At the hybrid DFT (HSE06) level, GaSiO3 (11-20) (#162) (7.0 Å slab) shows a theoretical bandgap energy of 4.7 eV.
At the HSE12 level, the (001) surface plane of LuSn2 intermetallic (#63) (6.4 Å slab) shows a theoretical bandgap energy of 0.0 eV.
According to HISS, the (001) surface plane of cobalt nickel silicide (CoNiSi) (#62) (14.0 Å slab) has a theoretical bandgap energy of 0.0 eV.
According to HSEsol, a (100)-oriented slab of NbPd intermetallic (thickness t ≈ 9 Å (ordered-cell indices), Hf substitution at the outermost Nb sites) has a theoretical bandgap energy of 0.0 eV.
According to hybrid DFT (HSE06), the (010) surface of Hf2Se3 (C2/c) (11.1 Å film) has a theoretical bandgap energy of 0.0 eV.
At the hybrid DFT (HSE06) level, the (100) surface of SnO2 (Pnma) (9.2 Å film) shows a theoretical bandgap energy of 1.9 eV. In experiments on bulk SnO2 (rutile, P42/mnm), the band gap is 3.8 eV (powder, UV-vis-NIR diffuse reflectance).
At the HSEsol level, the (10-11) surface plane of magnesium silver chloride (MgAgCl3) (#148) (10.7 Å slab) shows a theoretical bandgap energy of 4.5 eV.
According to DFT (PBEsol), the (101) surface plane of manganese boride (Mn3B2) (#127) (3.8 Å slab) (remark: doubtful) has a theoretical bandgap energy of 0.0 eV.
According to DFT (r2SCAN), the (100) surface plane of vanadium oxide (VO2) (#63) (8.4 Å slab) has a theoretical bandgap energy of 0.0 eV. When bulk VO2 (monoclinic, P21/c) is measured, the optical gap is 0.62 eV (semiconducting phase, just below the 340 K transition, optical measurements).
According to hybrid DFT (HSE06), Pd3Cu7 intermetallic (#12) has a theoretical bandgap energy of 0.0 eV.
At the DFT (PBEsol) level, the (010) surface of La4N2SSe2 (C2/m) (4.0 Å film) shows a theoretical bandgap energy of 1.5 eV.
According to hybrid DFT (HSE06), YCuOSe (P4/nmm) has a theoretical bandgap energy of 2.4 eV. Measurements on it find an optical gap of 2.58 eV (polycrystal, bulk sample).